| Compound | Symmetry | Case | Functional | Atomic volume [A^3/atom] | observed |
|---|---|---|---|---|---|
| Pb2Ge5Si5 | P3m1 | - | MACE-MPA-0 (machine-learned potential) | 24.6 | - |
| NiO | Fm-3m | -3% biaxial strain in the (110) plane | rigid-ion Morse (force field) | 8.8 | unstrained NiO (Fm-3m): volume 9.08 Å³/atom (diffraction) |
| ZrSnTe4 | P2/m | - | rev-vdW-DF2 | 31.8 | - |
| K5LiS3 | P-62m | - | r²SCAN | 31.4 | - |
| Ag | - | at 6 GPa | PBE+D3(BJ) | 16.1 | Ag (Fm-3m) at ambient pressure: volume 17.05 Å³/atom (293 K, diffraction) |
| SrSnS3 | Pnma | +3% uniaxial strain along [100] | MACE-MPA-0 (machine-learned potential) | 23.7 | - |
| BaSnHf2O6 | Amm2 | +0.5% uniaxial strain along [100] | PBE | 14.9 | - |
| BaFe2PAs | I4mm | +3% biaxial strain in the (110) plane | PBEsol | 18.8 | - |